DFT results

Sb2AsS2 in C2/m | DFT-LDA (remark: doubtful: the gap is so narrow that the bands may be crossed or inverted) | calculated E_g 0.09 eV
cubic Cr₃Fe in No. 223 | HSE06 hybrid DFT (remark: doubtful; without LO-TO splitting) | maximum zone-center phonon frequency (no LO-TO splitting) 314 cm^-1
rhombohedral BiCsInNa in No. 160 | HSE06 hybrid DFT (remark: doubtful: it includes the strain energy of another functional's geometry) | E_form -0.29 eV/atom
orthorhombic C₆H₁₁AuCl₂S₃ in No. 19, +1% [001] uniaxial strain | r2SCAN+D3(BJ) | mean atomic volume 12.1 Å³/atom [measured: unstrained C6H11AuCl2S3 (P212121): volume = 12.47 Å³/atom (173 K, diffraction)]
Mn2Ga5 in P4/mbm, +2.4% biaxial strain in the (110) plane | DFT (PBEsol) | net spin moment 0.61 μ_B/atom [measured: unstrained Mn2Ga5 (P4/mbm): saturation moment per atom = 0.3871 μB (magnetisation measurement)]
rock-salt CdTe in Fm-3m, +0.75% biaxial strain in the (111) plane | r2SCAN meta-GGA | a-axis lattice constant 6.100 Å | volumetric mass density 7.025 g/cc | mean NN distance 3.050 Å | shortest Cd nearest-neighbour distance 3.050 Å | longest center-to-vertex distance in the Cd coordination polyhedron 3.050 Å | strain component in the direction normal to (111) -0.758 % [measured: unstrained CdTe (F-43m): density = 5.85 g/cm³ (polycrystal, hot-pressed)]
triclinic C₁₈H₁₆Cl₂N₄Pd in No. 2, 2 GPa | HSE06+D3 (remark: doubtful) | orientationally averaged effective hole mass (harmonic average) 2.038 mₑ
KLaSn2O6 in P4/mmm, -1.2% uniaxial strain along [100] | vdW-DF-cx | mean atomic volume 13.8 Å³/atom
monoclinic Li₂Pb₂Se₃ in No. 12 | HSE06 hybrid DFT | calculated E_g (direct) 1.530 eV
rhombohedral FePd₂Sc₄Zn in No. 166 | r2SCAN meta-GGA | elastic stiffness constant C33 169.8 GPa | elastic stiffness constant C44 47.82 GPa | ν_H 0.317 | longitudinal wave velocity of the polycrystalline aggregate 5.264 km/s | polycrystalline transverse sound velocity 2.726 km/s | Debye characteristic temperature from elastic data 351.4 K
VSTe in I212121 | MACE-MPA-0 (machine-learned potential) | modulus of rigidity (Hill average) 8.25 GPa | modulus of elasticity (Hill average) 20.95 GPa | ν_H 0.270 | longitudinal wave velocity of the polycrystalline aggregate 2.546 km/s | polycrystalline transverse sound velocity 1.430 km/s | Debye characteristic temperature from elastic data 154.4 K
rhombohedral GeSb₂Te₄ in No. 160 | r2SCAN+rVV10 | a-axis lattice constant 4.227 Å | lattice constant c 42.88 Å | volumetric mass density 6.205 g/cc | mean NN distance 2.967 Å | shortest Ge nearest-neighbour distance 2.816 Å | longest center-to-vertex distance in the Ge coordination polyhedron 2.816 Å [measured: GeSb2Te4 (stable, layered, R-3m): density = 6.467 g/cm³ (calculated from lattice parameters)]